Calculated properties

Task: estimate the r2SCAN+rVV10 result for the (100) surface of Bi2Se2S (Pnma).
Answer: surface energy σ 0.25 J/m²

Task: estimate the HSE06 result for NH₄CuF₃ (Pna2₁, #33).
Answer: computed Eg (direct) 4.55 eV

Q: What does r2SCAN give for ZrTa₂Zn (P4mm, #99)?
A: The V/N is 18.2 A^3/atom.

Q: What does r2SCAN+DMFT at 600 K with a fixed double counting give for MnFe₂Ge₂ (Pmma, #51)?
A: The magnetic-ion character at the poorer band edge in DMFT, set to 0 if gapless or if a wide band determines the gap is 0.00 % and the mean long-time local moment on manganese in dynamical mean-field theory is 2.99 μB.

Task: estimate the r2SCAN result for Mn₂CoNiAs₂ (R3m, #160).
Answer: net spin moment 1.17 μ_B/atom

Task: estimate the r2SCAN result for HfMoRu (Cmcm, #63).
Answer: V/N 17.0 A^3/atom

Q: What does r2SCAN give for Fe₅Ta₃O₁₅ (C2/c, #15)?
A: The formation energy per atom is -2.21 eV/atom.

Task: estimate the r2SCAN result for W₄MnSi₂ (P2₁, #4) (remark: the magnetic order is undecided).
Answer: net spin moment 0.12 μ_B/atom

Q: What does r2SCAN+U give for V₂SiO₆ (P4₂/mnm, #136)?
A: The formation energy per atom is -2.62 eV/atom.

Task: estimate the r2SCAN result for Cu₂RhTiO₆ (P1̄, #2).
Answer: computed bandgap energy 0.00 eV

Task: estimate the r2SCAN result for Li2Tc4O9 (P-3c1).
Answer: K0 122 GPa

Q: What does PBEsol+DMFT at 600 K with a fixed double counting give for Ni₂Pd₆Te (I4/mmm, #139) (double counting: fixed, bands: pbesol, kelvin: 600)?
A: The magnetic-ion character at the poorer band edge in DMFT, set to 0 if gapless or if a wide band determines the gap is 0.00 %.

Q: What does r2SCAN give for LiBe₂BO₄ (I4̄2m, #121)?
A: The calculated density is 2.99 g cm⁻³ and the cohesive energy per atom is 6.08 eV/atom.

Q: What does r2SCAN give for GaN (Pbam, #55)?
A: The calculated density is 5.99 g cm⁻³ and the cohesive energy per atom is 4.43 eV/atom.
Experimentally, GaN (P63mc) has a density of 6.15 g/cm³ (298 K). Experimentally, GaN (wurtzite, P63mc) has a cohesive energy of 4.64 eV per atom.

Task: estimate the PBEsol result for Mg₂Ta₈V₃Be₃₆C₃₀ (P4/mmm, #123).
Answer: V/N 8.0 A^3/atom

Q: What does r2SCAN+rVV10 give for SiTeSe (P2₁/c, #14)?
A: The calculated density is 4.35 g cm⁻³, the ΔE vs. competing phases is 4 meV/atom and the cohesive energy per atom is 3.63 eV/atom.

Task: estimate the r2SCAN+rVV10 result for FeScAlCrTe6 (Cm).
Answer: largest local moment 3.37 μB, saturation magnetic polarisation Js 0.12 T and ferromagnetic stabilization energy relative to the lowest competing magnetic order -138 meV per magnetic atom

Task: estimate the r2SCAN result for Sr₂TiReO₆ (P4/mcc, #124).
Answer: V/N 12.2 A^3/atom

Q: What does r2SCAN+U give for In₂CrO₃ (P3̄, #147) (remark: the magnetic order is undecided)?
A: The net spin moment is 0.00 μ_B/atom.

Q: What does r2SCAN give for ordered In₀.₅Ga₁.₅O₃ (C2/c, #15)?
A: The formation energy per atom is -2.00 eV/atom.

Task: estimate the the RPA on the volume (on r2SCAN's orbitals) result for CsAgI₂ (C2/c, #15).
Answer: volume in the random-phase approximation 42.27 A^3/atom

Q: What does r2SCANh give for MgZnS2 (P41212)?
A: The formation energy per atom is -1.31 eV/atom.

Task: estimate the r2SCAN result for Fe₃RhAl₄ (P4/mmm, #123).
Answer: V/N 12.8 A^3/atom

Task: estimate the PBEsol result for NiPd8B (C2/m).
Answer: formation energy per atom -0.11 eV/atom

Q: What does the RPA on formation and cohesion (on r2SCAN's orbitals) give for Li₃GeS₂ (R3̄m, #166)?
A: The RPA formation energy is -1.20 eV/atom and the RPA cohesive energy is 3.47 eV/atom.

Q: What does r2SCAN give for Rh2Si3Bi (P21/m)?
A: The calculated density is 7.88 g cm⁻³, the ΔE vs. competing phases is 99 meV/atom, the cohesive energy per atom is 5.00 eV/atom and the N(EF) is 0.34 per eV per atom.

Task: estimate the r2SCAN result for L21 Mn₂VSi.
Answer: shear modulus 144 GPa and Young's modulus 363 GPa

Task: estimate the r2SCAN result for SrCuScF₆ (P4mm, #99) (remark: the magnetic order is undecided).
Answer: net spin moment 0.04 μ_B/atom

Task: estimate the r2SCAN result for BaTe (Cmcm, #63).
Answer: formation energy per atom -2.00 eV/atom
Measurements on BaTe (Fm-3m) find a formation enthalpy of -1.4 eV/atom (298 K).

Q: What does r2SCAN give for ReCoCu₂AuGe (P31m, #157)?
A: The largest local moment is 0.89 μB, the saturation magnetic polarisation Js is 0.01 T, the magnitude of the spin polarisation of the Fermi-level density of states is 4 % and the ferromagnetic stabilization energy relative to the lowest competing magnetic order is -17 meV per magnetic atom.

Task: estimate the r2SCAN result for α-MgH₂.
Answer: V/N 10.0 A^3/atom
Measurements on MgH2 (P42/mnm) find a volume of 10.27 Å³/atom (diffraction).

Q: What does r2SCAN+rVV10 give for Ba4P2S (I-42d)?
A: The shear modulus is 22 GPa and the Young's modulus is 55 GPa.